Calculated properties

Crystal  Space group  System  lab value  Theory  Result
CoNi₈  #164  -  -  r2SCAN meta-GGA  largest atomic moment 1.98 μB; magnetisation 0.94 T; size of the spin polarisation at Fermi level 75 %; lead of parallel spins over the best other order 14 meV per magnetic atom
Li₃FeN₂  #72  -  -  r2SCAN meta-GGA  shear modulus 76 GPa; Young's modulus 179 GPa
Pu₂ZnBi₄  #115  -  -  r2SCAN meta-GGA  bulk modulus 53 GPa
calcite-type FeBO₃  #167  -  density = 4.28 g/cm³ (trigonal, 298 K, X-ray density)  HSE06 hybrid DFT  computed least direct gap 3.67 eV; density 4.25 g/cm³; energy above competing phases 2 meV/atom
Cr₂Rh₃(1 0 7) surface  #139  -  -  r2SCAN meta-GGA  surface energy 2.2 J/m2
Y₃Ni  #62  -  -  r2SCAN meta-GGA  magnetic moment 0.2 μB/atom
Ga5As3Te3  Pmm2  -  -  r²SCAN+rVV10  shear modulus 33 GPa; Young's modulus 82 GPa
LiMg₃Rh₂(101̄4) surface  #164  -  -  r2SCAN meta-GGA  surface energy 1.3 J/m2
LaAl₃O₆  #15  sodium at an interstitial site  -  r²SCAN, against HSE06's band edges  defect's donor level, below the conduction-band bottom 0.60 eV; defect's deepest level, from the nearer band edge 0.60 eV
Cu₈GeSe₆  #31  -  -  the study of doping limits (r²SCAN, against HSE06's band edges)  n-type doping limit below the conduction-band bottom 0.61 eV
CsLi2BS3  Pnma  -  volume = 23.10 Å³/atom (diffraction)  r²SCAN+rVV10  volume 23 Å³/atom
LaAl₄  #139  -  LaAl4 (β'): formation enthalpy = -176 kJ/mol  r²SCAN+rVV10  formation energy -0.4 eV/atom
Pd₈InSb₂(1 0 0) surface  #12  -  -  r2SCAN meta-GGA  surface energy 1.0 J/m2
orthorhombic CrVO₄  #63  -  ordered moment = 2.1 μB (CrVO4 type, for Cr, neutron diffraction)  r²SCAN+U  largest atomic moment 2.38 μB; magnetisation 0.00 T; lead of parallel spins over the best other order -8 meV per magnetic atom
UTcIr₂  #123  -  -  r2SCAN meta-GGA  volume 16 Å³/atom
Pd5CdP  P4/mmm  (112) surface, slab: large  -  r2SCAN meta-GGA  adsorption energy of CO by r2SCAN -2.031 eV